Calculated properties

| Formula | Space group | System | Theory | Result | measured |
|---|---|---|---|---|---|
| Cd2Hg2ZnTe5 | Cm | - | HSE06 | calculated band gap Eg 0.89 eV | - |
| Sr5CaAs4P2 | Amm2 | - | HSE06 | heat of formation -1.20 eV/atom | - |
| Ti4Co3Cu | Pmmm | under +4.5% shear between [100] and [010] | PBEsol | total magnetic moment per atom 0.09 μB per atom | - |
| BaTa2P2 | I4/mmm | - | r2SCAN+SOC | heat of formation -0.91 eV/atom | - |
| cubic cadmium monosulfide | F-43m | +2% strain applied along the [001] axis | r2SCAN | volume per atom 25.5 Å³ per atom | unstrained CdS (F-43m): volume = 24.81 Å³/atom (diffraction) |
| lutetium sesquisulfide | R-3 | - | PET-MAD-S 1.6 (machine-learned potential) | volume per atom 24.5 Å³ per atom | - |
| Sr2Pd | Fm-3m | - | LDA | heat of formation -0.42 eV/atom | - |
| InGa2BSb3P | Cm | -1% biaxial strain in the (010) plane | PET-OMat-S (machine-learned potential) | min. optical phonon freq. at Γ (imag. as negative) 25.63 1/cm | - |